DFT results

## SnAl2 (Immm), +0.8% biaxial strain in the (010) plane
GGA-PBE results
first-shell Al bond distance (max.): 3.244 Å
lattice strain Δd/d_0 of the (010) planes: -0.726 %

## SiO2 (P213)
GGA-PBEsol results
formation energy per atom: -2.88 eV per atom
experimental value: SiO2 (low quartz (α-quartz), P3121): formation enthalpy -910.9 kJ/mol (298 K)

## Nb2Pb4C3Ge3 (P3m1)
r²SCAN results
volume per atom: 22.3 Å^3/atom

## Ge3S2Se (P-3m1)
MACE-MPA-0 (machine-learned potential) results
B_0: 67 GPa

## wurtzite BN, +2.4% biaxial strain in the (0001) plane, other dimensions held
PBE+D4 results
calculated lowest direct bandgap: 7.912 eV
experimental value: BN (hexagonal (layered), P63/mmc): smallest direct gap 6.42 eV (film, 300 K, photocurrent excitation spectroscopy)

## SnPbSi4Ge6 (Pm), -3% biaxial strain in the (010) plane
PET-OMat-S (machine-learned potential) results
volume per atom: 23.7 Å^3/atom

## V4SiSb2 (I4/mcm)
GGA-PBE results
largest atomic spin magnetic moment: 0.000 μ_B

## Sn5Zn3S7Se (P3m1), on the lattice of Cd5Zn3S7Se
LDA results
D(E) averaged from about 0.4 eV below to about 0.4 eV above E_F: 0.216 states/eV per atom